formula  space group  case  method  remark  result  lab value
YNbO4  P2/c  -  SevenNet-0+D3(BJ) (machine-learned potential)  -  E_form -3.17 eV atom⁻¹  -
InCdWF6  P312  -  vdW-DF-cx  doubtful: the cells may be in different spin or electronic states, so their differences needn't come from the stated change; without LO-TO splitting  maximum zone-center phonon frequency (no LO-TO splitting) 594 cm⁻¹  -
Nb7Ta2  C2/m  (100) plane strained biaxially by +2%, remaining dimensions unchanged  PET-MAD-S 1.6 (machine-learned potential)  without LO-TO splitting  maximum zone-center phonon frequency (no LO-TO splitting) 167 cm⁻¹  -
LiNbO3-type MgSiO3  -  -  DFT (PBEsol)  -  lowest zone-center optical phonon frequency (negative if imaginary) 271.6 cm⁻¹; orientationally averaged electronic relative permittivity εr,∞ 3.352; average lattice thermal conductivity at 300 K 20.09 W/(m·K); κ_lat ⊥ c at 300 K 20.40 W/(m·K); c-axis lattice thermal conductivity at 300 K 19.49 W/(m·K); mean phonon thermal conductivity κph at 300 K, excluding phonon-isotope scattering 20.41 W/(m·K)  MgSiO3 (Pbca): electronic permittivity = 2.69 (along b, 60 K, polarised infrared reflectance); MgSiO3 (enstatite, Pbca): thermal conductivity = 4.34 W/(m K) (293 K)
KRb2TeH  P4/mmm  under uniaxial strain of +2% in the [100] direction  SG4  -  lowest zone-center optical phonon frequency (negative if imaginary) 35.17 cm⁻¹; orientationally averaged electronic relative permittivity εr,∞ 4.035; n∞ (orientational average) 2.009  -
NiZrSi4  R-3m  -  DFT (PBEsol)  -  E_form -0.49 eV atom⁻¹  -
Mg2LiNaI6  Cm  -  DFT (PBEsol)  -  transverse wave speed cT in a polycrystalline solid 1.168 km s⁻¹; Debye temperature derived from elastic moduli 117.8 K  -
TiTaSb  P4/nmm  -  DFT (PBEsol)  -  density of electronic states g(E) within roughly 0.2 eV on either side of the Fermi level 0.743 states/eV per atom; directionally averaged bare plasma frequency 4.167 eV; unscreened plasma energy in the basal plane 4.713 eV; c-axis Drude plasma frequency 2.766 eV; ρ0λ averaged over transport directions 12.13 10⁻¹⁶ Ω m²; basal-plane ρλ 9.542 10⁻¹⁶ Ω m²  -
ordered ScTe0.5S0.5  P6_3/mmc  cell parameters taken from Y2TeS  DFT (PBEsol)  doubtful  phonon-induced electrical resistivity parallel to the basal plane at 300 K 47.94 μΩ cm; phonon resistivity ρph parallel to c at T = 300 K 118.1 μΩ cm; total EPC strength λ 0.183; electron mean free path at 300 K 8.418 nm  -
SnLa2CaN  P4/mmm  -  PET-MAD-S 1.6 (machine-learned potential)  -  Voigt–Reuss–Hill shear modulus 45.35 GPa; isotropic Young's modulus in the Voigt–Reuss–Hill (VRH) scheme 112.7 GPa; elastic modulus C11 138.8 GPa; elastic modulus C12 45.11 GPa; elastic modulus C13 45.29 GPa; elastic modulus C33 112.4 GPa  -
CdTlFCl2  P2_1/m  -  r2SCAN+rVV10  -  volume 24.2 Å^3/atom  -
W2TaTi2N5  P3m1  -  HSE06 hybrid DFT  -  density of electronic states g(E) within roughly 0.2 eV on either side of the Fermi level 0.308 states/eV per atom  -